Computed values

Measurements on SrCd (Pm-3m) find a volume of 32.07 Å³/atom (diffraction). With DFT (r2SCAN), we obtain for SrCd (No. 221) a V/N of 33.0 Å³/atom.
With DFT (PBE), we obtain for defect chalcopyrite HgAl2Te4 a V/N of 33.7 Å³/atom.
With r2SCAN+U, we obtain for Cu3Mn3O8 (Imm2) a V/N of 10.4 Å³/atom.
Calculations on ScZrTe2 (No. 194) with DFT (r2SCAN) yield a V/N of 24.7 Å³/atom.
With DFT (r2SCAN), we obtain for RbCr5Te8 (No. 12) a V/N of 27.9 Å³/atom.
With r2SCAN+rVV10, we obtain for Ag2SnTe2 (No. 13) a V/N of 27.2 Å³/atom.
With DFT (r2SCAN), we obtain for Ca2AsF (No. 122) a V/N of 22.0 Å³/atom.
Calculations on KOs2O5F (No. 109) with r2SCAN+rVV10 yield a V/N of 14.6 Å³/atom.
With r2SCAN+rVV10, we obtain for CdGaAlTe4 (No. 7) a V/N of 32.1 Å³/atom.
With r2SCAN+U, we obtain for K3MoSbF5 (No. 2) a V/N of 21.4 Å³/atom.
With DFT (PBE), we obtain for SmRh2In (No. 225) a V/N of 19.0 Å³/atom.
In the lab, AgInW2O8 (P2/c) shows a volume of 12.95 Å³/atom (diffraction). Calculations on silver indium tungstate (No. 13) with hybrid DFT (HSE06) yield a V/N of 12.8 Å³/atom.
As measured, P3N5 (Imm2) has a volume of 9.25 Å³/atom (diffraction). Calculations on gamma-triphosphorus pentanitride with DFT (PBE) yield a V/N of 9.7 Å³/atom.
Calculations on Na2GeS3 (No. 36) with r2SCAN+rVV10 yield a V/N of 24.5 Å³/atom.
With hybrid DFT (HSE06), we obtain for TlLu3Sc4O12 (No. 6) a V/N of 12.0 Å³/atom.
Calculations on SrLaAsTe (No. 123) with DFT (PBE) yield a V/N of 33.3 Å³/atom.